DFT results

1. TiCrP (space group P-62m), +2.4% biaxial strain in the (0001) plane: r2SCAN meta-GGA V/N 13.0 A^3/atom; vs experimental value: unstrained TiCrP (P-62m): volume = 12.96 Å³/atom (diffraction)
2. thiourea (CH4N2S) (space group Pnma): rVV10 V/N 10.5 A^3/atom; vs experimental value: volume = 11.27 Å³/atom (diffraction)
3. monoclinic Al3BNP3 (space group Cm), +1% biaxial strain in the (010) plane: r2SCAN meta-GGA V/N 15.8 A^3/atom
4. monoclinic AlPS2 (space group P2/c): r2SCAN meta-GGA V/N 18.8 A^3/atom
5. zavaritskite (BiOF) (space group P4/nmm): HSE06 hybrid DFT V/N 15.2 A^3/atom; vs experimental value: volume = 14.57 Å³/atom (diffraction)
6. monoclinic PtPdNi2SiGe3 (space group Pm), -1.6% uniaxial strain along [001]: r2SCAN meta-GGA V/N 14.4 A^3/atom
7. cubic Mg6Si2NF (space group Fm-3m), -0.8% biaxial strain in the (111) plane: SG4 V/N 15.3 A^3/atom
8. monoclinic Li2CaAsP (space group Cm): DFT (PBEsol) (remark: doubtful: it relaxed to a cell whose proportions differ from the given one's by over 8%) V/N 17.9 A^3/atom